compound  symmetry  case  method  remark  result  lab value
BaCu3InS4  Ama2  -  GW (G0W0 from r²SCAN)  -  computed least direct gap 2.01 eV; computed band gap with spin-orbit coupling 1.97 eV; computed least direct gap with spin-orbit coupling 2.01 eV  band gap = 2.02 eV (UV-vis diffuse reflectance)
gamma-disilver tungstate  -  geometry: r2SCAN  G0W0 from HSE06  -  computed least direct gap 4.34 eV  band gap = 3.21 eV (powder, diffuse reflectance)
CoBiF₆  #2  -  r²SCAN+U  -  computed least direct gap 1.92 eV; computed band gap with spin-orbit coupling 1.83 eV  -
ULaRb₂Se₄  #10  -  HSE  -  computed least direct gap 1.15 eV  -
half-Heusler NiYSb  -  geometry: r2SCAN  G0W0 from PBE  -  computed least direct gap 1.28 eV  -
VCu₃SeS₃  #160  -  GW (G0W0 from r²SCAN)  -  computed least direct gap 2.19 eV; computed band gap with spin-orbit coupling 1.83 eV; computed least direct gap with spin-orbit coupling 2.19 eV  -
LaSiBO₅ stillwellite  #144  -  GW (G0W0 from r²SCAN)  -  computed least direct gap 8.34 eV; computed band gap with spin-orbit coupling 8.28 eV; computed least direct gap with spin-orbit coupling 8.28 eV  -
AuSbO₃  #12  -  GW (G0W0 from HSE06)  -  computed least direct gap 1.66 eV  -
wurtz-stannite CZSiS  -  -  GW (G0W0 from r²SCAN)  -  computed least direct gap 2.76 eV; computed band gap with spin-orbit coupling 2.76 eV; computed least direct gap with spin-orbit coupling 2.76 eV  smallest direct gap = 3.32 eV (wurtz-stannite, 300 K), band gap = 2.94 eV (orthorhombic, wurtzite-derived)
copper(I) tetrathiophosphate  #121  -  GW (G0W0 from r²SCAN)  -  computed least direct gap 2.16 eV; computed band gap with spin-orbit coupling 2.01 eV; computed least direct gap with spin-orbit coupling 2.14 eV  -
layered perovskite TiLaNaO₄  -  -  GW (G0W0 from r²SCAN)  -  computed least direct gap 4.71 eV; computed band gap with spin-orbit coupling 4.56 eV; computed least direct gap with spin-orbit coupling 4.69 eV  -
VAlTe₂O₈  #14  geometry: r2SCAN-rVV10  G0W0 from r²SCAN  -  computed least direct gap 4.48 eV  band gap = 2.9 eV (UV-vis diffuse reflectance)
caesium silver antimony chloride double perovskite  #225  geometry: r2SCAN-rVV10  G0W0 from r²SCAN, plus r²SCAN's shift by spin-orbit coupling  -  computed least direct gap 3.91 eV  -
CdAg₂GeS₄  #31  -  GW (G0W0 from r²SCAN)  -  computed least direct gap 2.03 eV; computed band gap with spin-orbit coupling 2.02 eV; computed least direct gap with spin-orbit coupling 2.02 eV  CdAg2GeS4 (orthorhombic, Pna2_1, Pna21): band gap = 2.32 eV; CdAg2GeS4 (Pna21): band gap = 2.32 eV (UV/vis/NIR diffuse reflectance)
Li2V2SeS3  P3m1  -  HSE  -  computed least direct gap 1.21 eV  -
Lu₂O₄  #12  -  GW (G0W0 from r²SCAN)  -  computed least direct gap 6.72 eV; computed band gap with spin-orbit coupling 6.51 eV; computed least direct gap with spin-orbit coupling 6.66 eV  -
SnHgCuAgSe₄  #82  -  GW (G0W0 from HSE06)  -  computed least direct gap 0.39 eV  -
cerium(III) oxychloride  #129  -  HSE  -  computed least direct gap 3.23 eV  band gap = 3.05 eV (optical)
neodymium orthovanadate  #141  geometry: r2SCAN  G0W0 from HSE06  4f levels left out  computed least direct gap 5.29 eV  optical gap = 3.72 eV (zircon, single crystal, 298 K, direct, from Urbach-edge fit, optical absorption)
MoAg₂I₄O₁₄  #15  geometry: r2SCAN  G0W0 from HSE06  -  computed least direct gap 4.55 eV  -
CuGeSiP₃  #8  -  GW (G0W0 from HSE06)  -  computed least direct gap 0.63 eV; quasiparticle weight at valence top 0.77; quasiparticle weight at conduction bottom 0.79  -
CuYSrSe₃  #63  -  GW (G0W0 from r²SCAN)  -  computed least direct gap 2.54 eV; computed band gap with spin-orbit coupling 2.25 eV; computed least direct gap with spin-orbit coupling 2.49 eV  -
CoP₂O₇  #4  -  HSE  -  computed least direct gap 2.44 eV  -
wurtzite-stannite Cu2CdGeS4  Pmn21  -  GW (G0W0 from r²SCAN)  -  computed least direct gap 1.64 eV; computed band gap with spin-orbit coupling 1.63 eV; computed least direct gap with spin-orbit coupling 1.63 eV  band gap = 2.05 eV (orthorhombic wurtzite-like, quoted from earlier experiment), band gap = 2.0 eV (wurtz-stannite, 300 K, average or recommended value)